Simulation summary

Compound, Symmetry, experiment, Theory, Result
Zn9Au4Ca, No. 140, -, r²SCAN, spectral width of the hyperbolic regime 0.00 eV; interband ε_2 averaged over 800–2500 nm 58
Zn6AgPd, No. 187, -, r²SCAN, orbital-resolved DOS at E_F for Pd 4d (eV⁻¹ per Pd atom) 0.18; orbital-resolved DOS at E_F for Ag 4d (eV⁻¹ per Ag atom) 0.041; orbital-resolved DOS at E_F for Zn 3d (eV⁻¹ per Zn atom) 0.006
C11H9ClCuN9, No. 11, -, HSE, magnitude of the largest Cu magnetic moment within atomic spheres 0.56 μ_B
BiY2Sb, No. 141, -, r²SCAN+rVV10, Re ε_r at 633 nm wavelength 8.9; imaginary dielectric function ε_2(633 nm) 12
Zn4Ag4Ba3, No. 71, -, r²SCAN, L* 86; redness (a*) 1; b* (CIELAB color) 0.00; C* 1
GaRh4Ni4, No. 139, -, r²SCAN, average volume of nickel atoms by Bader partitioning 10.8 Å^3; average volume of rhodium atoms by Bader partitioning 14.4 Å^3; average volume of gallium atoms by Bader partitioning 11.0 Å^3
C4H9NO3, No. 19, "volume = 8.27 Å³/atom (100 K, diffraction)", r²SCAN+rVV10, cell volume per atom 7.5 Å³ per atom
Cr3ScMg2Se8, No. 166, -, r²SCAN, density-of-states mass of conduction electrons 4.2 m_0; electron effective density of states (Nc) at 300 K 2.2e+20 cm⁻³; energy offset of the next same-spin conduction band 0.01 eV; hole effective mass 1.3 m_0; valence-band density-of-states effective mass 2.1 m_0; effective DOS N_v (T = 300 K) 7.5e+19 cm⁻³
Au2Ag4Sr3, No. 12, -, r²SCAN, calculated SOC-corrected band gap 0.00 eV
MnBeCsSe3, No. 63, -, r²SCAN+rVV10, orbital-resolved DOS at E_F for Mn 3d (eV⁻¹ per Mn atom) 0.56; orbital-resolved DOS at E_F for Se 4p (eV⁻¹ per Se atom) 0.48
OsSrCl6, No. 166, -, r²SCAN+rVV10, hole effective mass m_h* in the (001) plane 10 m_0; m_h* (∥ c) 4.9 m_0
In2Cu9Y, No. 166, -, r²SCAN, cell volume per atom 14.5 Å³ per atom
Tc2MgO8, No. 164, -, r²SCAN+rVV10, hole effective mass m_h* in the (001) plane 5.5 m_0; m_h* (∥ c) 5.7 m_0
Ba2RhPtN, P4/mmm, -, r²SCAN+rVV10, cell volume per atom 23.8 Å³ per atom
Cd2CaP2, No. 164, "band gap = 1.58 eV (powder, photoluminescence)", HSE, calculated smallest valence-to-conduction band separation at the same k-point 1.60 eV; calculated SOC-corrected band gap 1.58 eV
AlCrP, No. 107, -, r²SCAN, formation enthalpy -0.31 eV/atom
KS3, No. 14, -, r²SCAN+rVV10, electron m* (∥ b) 1.1 m_0; CB effective mass m_e* at 11° from the a* direction 2.0 m_0; electron effective mass at 11° from the c axis 2.2 m_0
Al2Zn5, No. 127, -, r²SCAN, principal component of the electric field gradient at the aluminum site 1.24 ×10²¹ V/m²; EFG asymmetry (Al) 0.54; magnitude of C_Q(Al) 4.41 MHz; highest NQR transition frequency for Al 1.26 MHz
Zr8C3ON3, R-3m, -, r²SCAN, principal component of the electric field gradient at the nitrogen site 0.44 ×10²¹ V/m²; EFG asymmetry (N) 0.23; magnitude of C_Q(N) 0.215 MHz; highest NQR transition frequency for N 0.174 MHz
Gd2Sn2O7, Fd-3m, -, r²SCAN, mean Bader charge on gadolinium atoms 2.20 e; mean Bader charge on tin atoms 2.58 e; mean Bader charge on oxygen atoms -1.37 e
Mn3O4F2, C2/m, -, r²SCAN+U, magnetic polarization J 0.88 T
Ra2ZrSe4, I4/mmm, -, r²SCAN+rVV10, density-of-states mass of conduction electrons 0.86 m_0; electron effective density of states (Nc) at 300 K 2e+19 cm⁻³; energy separation to the next conduction band 0.86 eV; hole effective mass 0.92 m_0; valence-band density-of-states effective mass 2.9 m_0; effective DOS N_v (T = 300 K) 1.2e+20 cm⁻³
C13H9N3O4Se, No. 2, -, r²SCAN+rVV10, nearest-neighbour N–Se distance 1.78 Å
Sr2AgAuP2, P-6m2, -, r²SCAN, Re ε_r at 633 nm wavelength 15; imaginary dielectric function ε_2(633 nm) 4.5